Simulation summary

PBEsol+SOC gives LiCrSe2 in P-3m1 a largest spin moment on one atom of 2.931 μB and a largest orbital moment on one atom, in size of 0.005 μB.
DFT-HSE06 predicts that Hf4C3O in R-3m has a density of states within about 0.2 eV of the Fermi level of 0.232 states/eV per atom.
DFT-r2SCAN gives ordered Sc2Te0.25S0.75 in I4mm a volume of 21.9 Å³ per atom.
mBJ gives AuCl3 in P2_1/c a computed smallest direct gap of 1.936 eV.
DFT (LDA) predicts that RbCrTeO6 in P312 (under 10 GPa) has a net moment of 0.11 μB per atom.
DFT-r2SCAN predicts that Co3Pt4Cu5 in P3m1 (+1.5% [11-20] uniaxial strain) has a density of states within about 0.4 eV of the Fermi level of 0.659 states/eV per atom, a spin polarisation near the Fermi level of -30.87 %, a largest spin moment on one atom of 2.103 μB, an energy relative to the unstrained cell of 2.410 meV/atom and a uniaxial stress, positive in tension of 3.658 GPa.
GFN1-xTB (tight binding) predicts that Ag9Au in Pmmm has a bulk modulus of 110 GPa.
WC predicts that NbMoSi2C4 in P3m1 (P3m1 order with 40% unlike pairs) has a density of states within about 0.4 eV of the Fermi level of 0.471 states/eV per atom.
DFT-HSE06 gives NaFeCr2O8 in C2/m a net moment of 0.42 μB per atom.
DFT-r2SCAN predicts that CuAg in Pmma (on the lattice of AgAu) has a mean distance to the nearest neighbour of 2.805 Å and a mean distance from the Cu site to its 12 nearest neighbours of 2.901 Å.
DFT-r2SCAN gives Y6AsP4Bi in C2/m a density of states within about 0.4 eV of the Fermi level of 0.106 states/eV per atom.
PET-MAD-S 1.6 (machine-learned potential) gives Ti6ZnSn in P4/mmm an elastic constant C44 of 55.99 GPa, a Poisson's ratio (Hill average) of 0.344, a longitudinal speed of sound in a polycrystal of 4.891 km/s, a transverse speed of sound in a polycrystal of 2.382 km/s and an elastic Debye temperature of 309.6 K.
PBEsol+DMFT predicts that Pt7Ni in Fm-3m (-1% [111] uniaxial strain) has a computed band gap of 0.00 eV.
DFT (LDA) predicts that CsNa2P in Fm-3m has a mean electron mass of 0.30 electron masses.
DFT-r2SCAN predicts that Cu3Ag in Pmm2 has an energy of formation of 0.12 eV per atom.
DFT-HSE06 gives ZnS in P3m1 a volume of 20.0 Å³ per atom. Measurements on ZnS (8-layer polytype, P63mc) find a volume of 19.71 Å³/atom (diffraction).
DFT (LDA) predicts that GaAlTe3 in Cmc21 has a computed smallest direct gap of 0.749 eV.
DFT-r2SCAN gives Ta4VTi5 in P4/mmm (lattice fixed to that of Ta4VMn5) a density of states within about 0.2 eV of the Fermi level of 1.421 states/eV per atom.
rev-vdW-DF2 predicts that C6H4N2Se in P2_1/c has a computed band gap of 3.20 eV.
PBEsol0 gives RbLuO2 in R-3m a computed band gap of 5.68 eV.
MACE-MPA-0 (machine-learned potential) predicts that BeHg3S2Te2 in R3m has a bulk modulus of 46 GPa.
r2SCAN+D3(BJ) gives C6H2B2Cl2O4 in P-1 (remark: without LO-TO splitting) a top optical phonon of 3245 cm⁻¹.
DFT-HSE06 predicts that LaYSiN2O2 in P3m1 (lattice fixed to that of LaYCN2O2) has a mean electron mass of 0.48 electron masses.
rVV10 predicts that ordered HfS1.5Se0.5 in Cm has an energy of formation of -1.20 eV per atom.
r2SCAN+D3(BJ) gives NaS2TaO7 in Cmcm an energy of formation of -2.01 eV per atom.
PET-OMat-S (machine-learned potential) predicts that Co4Al3Si in P4/mmm has a lowest optical phonon at the zone centre (negative if imaginary) of 118.5 cm⁻¹.
DFT-HSE06 gives BeMnTe2 in I-42d (lattice fixed to that of BeZnTe2) a mean distance to the nearest neighbour of 2.482 Å and a mean distance from the Mn site to its 4 nearest neighbours of 2.700 Å.
DFT-PBEsol predicts that Ta2CrCu in P4/mmm has a density of states within about 0.2 eV of the Fermi level of 0.908 states/eV per atom, a mean Fermi velocity of 2.901 10⁵ m/s, a shear modulus (Hill average) of 45.40 GPa, a Young's modulus (Hill average) of 127.3 GPa, an elastic constant C11 of 304.6 GPa and an elastic constant C12 of 193.7 GPa.
G0W0+BSE gives InNbO4 in P2/c (+0.5% uniaxial strain along [010]) a median energy of the optical transitions of 8.167 eV.
DFT-PBEsol gives In4N3P in Pm a volume of 17.6 Å³ per atom.
DFT-r2SCAN predicts that ordered Sc0.75Al0.25N in P2_1/m has a volume of 10.7 Å³ per atom.
DFT-HSE06 predicts that Cd3SnZnSe5 in R3m has a density of states within about 0.2 eV of the Fermi level of 0.100 states/eV per atom.